Q: What does DFT (LDA) give for K₃AuS₂ (R3̄c)?
A: The atomic volume is 29.2 Å3/atom.

Q: What does PET-OMAD-S (machine-learned potential) give for CuAgB₂S₄ (I4̄)?
A: The atomic volume is 14.7 Å3/atom.

Task: estimate the DFT (PBEsol) result for SnGe4C (P3m1).
Answer: atomic volume 20.9 Å3/atom

Q: What does r2SCAN+D3(BJ) give for Cl (P2₁/c) (under an applied pressure of 3 GPa)?
A: The atomic volume is 22.7 Å3/atom.
In the lab, Cl (Cmce) at ambient pressure shows a volume of 27.53 Å³/atom (22 K, diffraction).

Q: What does r2SCAN+D3(BJ)-ATM give for Mg₃Cd₂ZnSe₆ (P3m1)?
A: The atomic volume is 26.2 Å3/atom.

Q: What does PET-OMat-S (machine-learned potential) give for Ba2ZrFeO6 (Fm-3m)?
A: The atomic volume is 14.1 Å3/atom.

Task: estimate the MS-B86bl result for SnCSi6 (Pmm2).
Answer: atomic volume 18.6 Å3/atom

Q: What does PET-OMat-S (machine-learned potential) give for Ti₃Mo₂Cu (P4/mmm)?
A: The atomic volume is 15.5 Å3/atom.

Q: What does mBEEF give for Ba3MoO6 (R-3)?
A: The atomic volume is 18.5 Å3/atom.

Task: estimate the EAM (force field) result for TiCu₂Al (P4/mmm).
Answer: atomic volume 14.6 Å3/atom
As measured, TiCu2Al (Fm-3m) has a volume of 13.66 Å³/atom (diffraction).

Task: estimate the DFT (r2SCAN) result for beta-cristobalite-type GeO₂ (I4̄2d) (uniaxial [001] strain of +1.2%).
Answer: atomic volume 16.1 Å3/atom
Experimentally, unstrained GeO2 (P42/mnm) has a volume of 9.21 Å³/atom (diffraction).

Task: estimate the DFT (PBEsol) result for Nb₂Ru (P3̄m1) (under an applied pressure of 4 GPa).
Answer: atomic volume 15.7 Å3/atom

Q: What does PET-OMat-S (machine-learned potential) give for Sc₂Ag₃ (I4/mmm) (under an applied pressure of 5 GPa)?
A: The atomic volume is 18.6 Å3/atom.

Task: estimate the DFT (PBEsol) result for Sc2InYN4 (P4mm).
Answer: atomic volume 12.4 Å3/atom

Task: estimate the hybrid DFT (HSE06) result for Zr2Ti2GeSi (P4mm) (+2% biaxial strain in the (001) plane).
Answer: atomic volume 18.2 Å3/atom

Task: estimate the DFT (PBEsol) result for wurtzite MgTe (P63mc) (+0.75% biaxial strain in the (0001) plane).
Answer: atomic volume 33.7 Å3/atom
Measurements on unstrained MgTe (P63mc) find a volume of 32.42 Å³/atom (diffraction).

Q: What does DFT (PBEsol) give for HfTaZn (Ima2)?
A: The atomic volume is 17.4 Å3/atom.

Q: What does PET-OMat-S+D3(BJ) (machine-learned potential) give for Co4P4Se3S (R3)?
A: The atomic volume is 13.8 Å3/atom.

Q: What does DFT (PBEsol) give for BaCdAl₂Si (Imm2)?
A: The atomic volume is 22.8 Å3/atom.

Q: What does DFT (LDA) give for Ag₂InGaTe₄ (I4̄2m)?
A: The atomic volume is 30.6 Å3/atom.

Q: What does PET-OMat-S (machine-learned potential) give for NiCo₂Ga₃ (P4/mmm)?
A: The atomic volume is 12.1 Å3/atom.

Task: estimate the DFT (PBEsol) result for CoPt₂NiAl₄ (Cmmm).
Answer: atomic volume 12.9 Å3/atom

Q: What does MACE-MPA-0 (machine-learned potential) give for ScIrPdIn (I4̄m2)?
A: The atomic volume is 17.3 Å3/atom.

Q: What does r2SCAN+D3(BJ) give for NiAs-type MgSe (-0.75% (0001) biaxial strain)?
A: The atomic volume is 19.8 Å3/atom.

Task: estimate the DFT (PBEsol) result for BaCuBSe3 (C2/m) (at 6 GPa).
Answer: atomic volume 20.5 Å3/atom

Q: What does DFT (LDA) give for AuPd2Sn (I-4m2)?
A: The atomic volume is 16.1 Å3/atom.

Q: What does DFT (LDA) give for MgPb₂S₂Se (I4/mmm) (under an applied pressure of 2 GPa)?
A: The atomic volume is 22.7 Å3/atom.

Task: estimate the DFT (PBEsol) result for Ni₂CuSn (I4/mmm).
Answer: atomic volume 12.8 Å3/atom
As measured, Ni2CuSn (Fm-3m) has a volume of 13.05 Å³/atom (diffraction).

Task: estimate the DFT (LDA) result for Pb2Zn3S2Te3 (R3m).
Answer: atomic volume 29.6 Å3/atom

Q: What does DFT (PBEsol) give for W2VB4 (Immm)?
A: The atomic volume is 9.2 Å3/atom.

Task: estimate the DFT (r2SCAN) result for MoVW₂ (F4̄3m).
Answer: atomic volume 15.2 Å3/atom

Task: estimate the DFT (PBEsol) result for TiRh (P2/m).
Answer: atomic volume 14.4 Å3/atom
In the lab, TiRh (P4/mmm) shows a volume of 14.60 Å³/atom (diffraction).